Simulation summary

## CaV4CoInSi (Pmma)
DFT-r2SCAN results
volume: 17 Å³/atom

## In3C2 (Pmmm)
DFT-r2SCAN results
volume: 20 Å³/atom

## InTe2 (P1)
r²SCAN+rVV10 results
volume: 36 Å³/atom

## Au2RuSe3 (C2/m)
r²SCAN+rVV10 results
volume: 22 Å³/atom

## Rh2NbSn (I4/mmm)
DFT-r2SCAN results
volume: 16 Å³/atom

## RbNiMoO4F (C2/c)
DFT-r2SCAN results
volume: 15 Å³/atom

## Ti2CrGe (F-43m)
DFT-r2SCAN results
volume: 15 Å³/atom

## BaSrY2S5 (C2/m)
DFT-r2SCAN results
volume: 26 Å³/atom

## SrIr5Ge3 (P4/nmm)
DFT-r2SCAN results
volume: 17 Å³/atom

## MgMn2MoO6 (Ibca)
r²SCAN+U results
volume: 11 Å³/atom

## TaO2 (Immm)
r²SCAN+rVV10 results
volume: 13 Å³/atom
expt.: TaO2 (I41/a): volume 11.31 Å³/atom (diffraction)

## Mn5CP2 (Pbam), ISPIN = 1
r²SCAN+rVV10 results
volume: 10 Å³/atom